Calculated properties

Q: What does PBEsol give for HfZr3Ni4Sn4 (P-43m)?
A: The bulk modulus is 136 GPa.

Task: estimate the PET-OMAD-S (machine-learned potential) result for TiNb2N3 (P-6m2).
Answer: mean atomic volume 10 Å^3/atom

Q: What does PBEsol give for TaMo3 (Cmmm)?
A: The volumetric mass density is 12.29 g/cc, the average nearest-neighbour interatomic distance is 2.703 angstrom, the unit-cell parameter a is 3.159 angstrom, the b-axis lattice constant is 4.506 angstrom, the c lattice constant is 8.902 angstrom and the avg. NN distance at the Ta site (8 neighbors) is 2.761 angstrom.

Task: estimate the Stillinger-Weber (force field) result for cubic ZnSe (ε_biax = +2.4% in the (001) plane).
Answer: energy relative to the unstrained structure 7.794 meV per atom and mean in-plane stress (negative in compression) 2.329 GPa

Task: estimate the WC result for B3 BeS.
Answer: computed smallest valence-to-conduction band gap at the same k-point 5.554 eV

Task: estimate the PBEsol result for Sc2GaN3 (I4/mmm) ([001] axis strained uniaxially by -3%).
Answer: average transverse strain 0.942 %

Experimentally, SrS (Fm-3m) at ambient pressure has a volume of 27.27 Å³/atom (diffraction).
Task: estimate the PBE result for rock salt SrS (Fm-3m) (at a pressure of 2 GPa).
Answer: mean atomic volume 27 Å^3/atom

As measured, CaSi (Cmcm) has a volume of 24.22 Å³/atom (diffraction).
Q: What does PBE give for CrB-type CaSi (Cmcm)?
A: The mean atomic volume is 24 Å^3/atom.